The Hf_{Ti} defect (site 3 of 3) in orthorhombic Ti3Ta2NbRu6 (space group Fmm2, orthorhombic) (1 in 6) was studied in DFT-r2SCAN, where its density of states within about 0.4 eV of the Fermi energy equals 1.026 states/eV per atom.
IrCo3Ni4 (space group C2/m) was studied in LDA (VWN), where its density of states within about 0.4 eV of the Fermi energy equals 1.307 states/eV per atom, its DOS spin polarization near E_F equals -45.74 % and its max. atomic spin moment m_s equals 1.687 μB.
Within DFT-HSE06, Sb substituting for Ir in IrAl3 (space group P63/mmc) (12.5% Sb) is found to have a density of states within about 0.4 eV of the Fermi energy of 0.176 states/eV per atom.
Y2Cu8Al3Ga (space group P-4m2) was studied in DFT-r2SCAN, where its density of states within about 0.4 eV of the Fermi energy equals 0.337 states/eV per atom and its mixing enthalpy with respect to I4/mmm YCu4Al2 and I4/mmm YCu4Ga2 equals -4.319 meV atom⁻¹.
Within HISS, TiCu2Ge (space group P4/mmm) is found to have a density of states within about 0.4 eV of the Fermi energy of 0.335 states/eV per atom.
Sb substituting for Ge in YTaGe (space group P4/nmm) (1 in 8) was studied in r2SCAN+SOC, where its density of states within about 0.4 eV of the Fermi energy equals 0.702 states/eV per atom.
Within DFT-HSE06, Zn substituting for Nb in WC-type NbN (space group P-6m2) (5.56% Zn) is found to have a density of states within about 0.4 eV of the Fermi energy of 0.151 states/eV per atom.
The Si_{In} defect in hexagonal Mg4In3 (space group P63/m, hexagonal) (16.7% Si) was studied in DFT-r2SCAN, where its density of states within about 0.4 eV of the Fermi energy equals 0.393 states/eV per atom.
A neutral Zn interstitial in LaPt2Zn2 (space group P4/mmm) (30-atom cell) was studied in r2SCAN+SOC, where its density of states within about 0.4 eV of the Fermi energy equals 0.460 states/eV per atom.
Within DFT-PBEsol, the Hg_{In} defect in cubic InSnBi (space group F-43m, cubic) (1 in 8) is found to have a density of states within about 0.4 eV of the Fermi energy of 0.449 states/eV per atom.
The neutral V_{H} defect in trigonal K2MgCoH6 (space group P-3, trigonal) (30-atom cell) was studied in optPBE-vdW, where its density of states within about 0.4 eV of the Fermi energy equals 0.234 states/eV per atom.
Within DFT-r2SCAN, the neutral Ta_{i} defect in trigonal Hf2Ta2SSe7 (space group P3m1, trigonal) (36-atom cell) is found to have a density of states within about 0.4 eV of the Fermi energy of 0.468 states/eV per atom.
Within BEEF-vdW, tetragonal SrRhCoSn2 (space group P4/nmm, tetragonal) is found to have a density of states within about 0.4 eV of the Fermi energy of 0.752 states/eV per atom.
Within DFT-PBEsol, cubic CuInCr4S8 (space group F-43m, cubic) (remark: doubtful: the moment doesn't fit the electron count, so bands are partly filled on this k-mesh) is found to have a density of states within about 0.4 eV of the Fermi energy of 0.260 states/eV per atom, a DOS spin polarization near E_F of 80.92 % and a max. atomic spin moment m_s of 2.742 μB. Experiment gives it an ordered moment of 2.54 μB (A-site ordered spinel (breathing pyrochlore), for Cr, 2 K, powder neutron diffraction).
rhombohedral Mn2Al5 (space group R-3m, rhombohedral) was studied in DFT (LDA), where its density of states within about 0.4 eV of the Fermi energy equals 0.444 states/eV per atom.
Within DFT (LDA), the Sb_{Pt} defect in L12 Pt3In (1 in 24) is found to have a density of states within about 0.4 eV of the Fermi energy of 0.477 states/eV per atom.